{"compound": "KCaVO₄", "space_group": "Cmcm", "method": "PBE+U", "largest spin moment on one atom [μB]": 0.000}
{"compound": "MnS", "space_group": "P63/mmc", "system": "-2.4% uniaxial strain along [0001]", "method": "DFT-PBE", "largest spin moment on one atom [μB]": 3.900, "energy relative to the unstrained cell [meV/atom]": 4.178, "uniaxial stress, positive in tension [GPa]": -3.290, "observed": "unstrained MnS (α, Fm-3m): ordered moment = 5 μB (for Mn, 4.2 K)"}
{"compound": "Na2NiAlF7", "space_group": "Imma", "system": "+2.4% shear strain between [100] and [001]", "method": "DFT-HSE06", "largest spin moment on one atom [μB]": 1.760, "observed": "unstrained Na2NiAlF7 (phase not stated): ordered moment = 1.1 μB (for Ni, 4.2 K, neutron diffraction)"}
{"compound": "FePS3", "space_group": "C2/m", "system": "+1.2% biaxial strain in the (001) plane", "method": "DFT-r2SCAN", "remark": "not the ground state", "largest spin moment on one atom [μB]": 3.324, "observed": "unstrained FePS3 (monoclinic layered, C2/m): ordered moment = 4.52 μB (single crystal, for Fe, 2 K, single-crystal neutron diffraction)"}
{"compound": "Li2V3GaO8", "space_group": "P2/c", "method": "DFT-r2SCAN", "largest spin moment on one atom [μB]": 1.640}
{"compound": "NiAs₂O₆", "space_group": "P-31m", "method": "DFT-PBE", "largest spin moment on one atom [μB]": 1.635, "observed": "ordered moment = 2.11 μB (for Ni, neutron powder diffraction)"}
{"compound": "Sr2TiMnO6", "space_group": "Fm-3m", "system": "+3.6% shear strain between [001] and [110]", "method": "DFT (LDA)", "largest spin moment on one atom [μB]": 2.496, "energy relative to the unstrained cell [meV/atom]": 5.509, "shear stress [GPa]": 4.479}
{"compound": "Co₃Sn₂S₂", "space_group": "R-3m", "system": "(0001) in-plane biaxial strain of +0.5%", "method": "DFT-PBE", "largest spin moment on one atom [μB]": 0.361, "energy relative to the unstrained cell [meV/atom]": 0.393, "mean in-plane stress, positive in tension [GPa]": 0.983, "observed": "unstrained Co3Sn2S2 (rhombohedral shandite, R-3m): ordered moment = 0.3 μB (for Co, earlier transport measurements as cited)"}
{"compound": "Mn₃ZnTe₄", "space_group": "P-43m", "method": "DFT-r2SCAN", "largest spin moment on one atom [μB]": 4.453}
{"compound": "Sr₂Fe₇F₁₈", "space_group": "P-1", "method": "PBE+U", "largest spin moment on one atom [μB]": 3.780}
{"compound": "barium iron tantalate", "space_group": "Fm-3m", "method": "DFT-PBEsol", "largest spin moment on one atom [μB]": 3.821}
{"compound": "Cs4FeGe2O7", "space_group": "P-1", "method": "DFT-r2SCAN", "largest spin moment on one atom [μB]": 3.640}